With BLYP, we obtain for Heusler Co2FeGe a ΔHf of -0.02 eV atom⁻¹. As measured, it has a formation enthalpy of -46.39 kJ/mol (powder, 298 K, high-temperature direct synthesis calorimetry).